Simulation summary

formula  symmetry  system  observed  theory  remark  result
Al₅InSb₆  P31m, #157  (0001)-plane biaxial strain: -1%  -  LDA  -  strain-induced change in total energy 2.253 meV per atom; average in-plane normal stress (+ tensile, − compressive) -1.230 GPa
Hf4AuAgAl6  C2/m  -1% biaxial strain in the (001) plane  -  PBEsol  -  a-axis lattice constant 8.904 angstrom; cell parameter along the b axis 5.234 angstrom; c-axis length 9.192 angstrom; D_calc 9.711 g/cm3; average nearest-neighbor distance 2.737 angstrom; shortest Ag–X distance (X in the first shell) 2.582 angstrom
rock-salt PbSe  Fm-3m  -2% uniaxial strain along [111]  unstrained PbSe (rocksalt, Fm-3m): smallest direct gap 0.29 eV (300 K)  GW (G0W0@PBE)  -  theoretical minimum direct band gap 0.573 eV
Pb₂ZrTiO₆  P4/mmm, #123  at 2.5 GPa  -  PBE  -  volumetric change -1.470 %
V₃Al  Pm3̄n, #223  -  -  PBE  doubtful: it includes the strain energy of another functional's geometry  heat of formation -0.13 eV atom⁻¹
Cs₂ZrI₆  Fm3̄m, #225  (001)-plane biaxial strain: +0.8%  -  PBE0@PBE  -  theoretical band gap 3.66 eV
InB₂As₃  Cmc2₁, #36  at 16 GPa  -  r2SCAN  -  a-axis lattice constant 3.183 angstrom; cell parameter along the b axis 21.33 angstrom; c-axis length 5.414 angstrom; D_calc 6.527 g/cm3; average nearest-neighbor distance 2.095 angstrom; average of the 4 shortest interatomic distances from the In site 2.712 angstrom
AgBiI4  Imma  +1.5% shear strain between [100] and [001]  unstrained AgBiI4 (rudorffite, hexagonal setting, R-3m): band gap 1.72 eV (powder, UV-vis diffuse reflectance)  PBE0@PBE  -  theoretical band gap 2.69 eV